We ran DFT-r2SCAN on L12-ordered NiPd₃ and found that its average DOS within approximately ±0.4 eV of the Fermi level is 1.214 states/eV per atom, its spin polarisation near the Fermi level is -59.03 % and its largest local magnetic moment (spin contribution) is 1.071 Bohr magnetons.

When TiNbO₄(1 0 0) surface (#65) (6.7 Å film) is calculated with PET-OMat-S (machine-learned potential), the γ_surf is 0.46 J/m^2.

We ran HSE06@PBE on a (110) film of HgTe (about 7 Å thick, with Se for the outermost Te) and found that its IP is 5.79 eV.

When ThNi (#62) is calculated with DFT-PBEsol, the atomic volume is 20.5 Å^3/atom. As measured, it has a volume of 21.84 Å³/atom (diffraction).

When BaZn₂Sn₂ (#129) is calculated with PET-OMat-S (machine-learned potential), the atomic volume is 26.4 Å^3/atom. When it is measured, the volume is 24.92 Å³/atom (diffraction).

We ran DFT (LDA) on GeSiO₄(1 0 0) surface (#31) (5.5 Å film) and found that its mean distance to the closest neighbouring atom is 1.700 Å, its slab thickness between the outermost nuclei is 5.513 Å and its minimum interatomic distance is 1.657 Å.

When W₂MoS₆ (#8) is calculated with PBE+D3(BJ), the lattice parameter a is 15.09 Å, the unit cell dimension b is 3.155 Å, the c lattice constant is 7.034 Å, the mass density is 6.998 g cm⁻³, the mean distance to the closest neighbouring atom is 2.403 Å and the β angle of the conventional unit cell is 111.7 deg.

When wurtzite zinc telluride(101̄0) surface (#186) (15.1 Å film) is calculated with Stillinger-Weber (force field), the γ_surf is 0.62 J/m^2. Experimentally, ZnTe (F-43m) has a surface energy of 0.56 J/m² ((110) face, fracture energy, fracture experiments).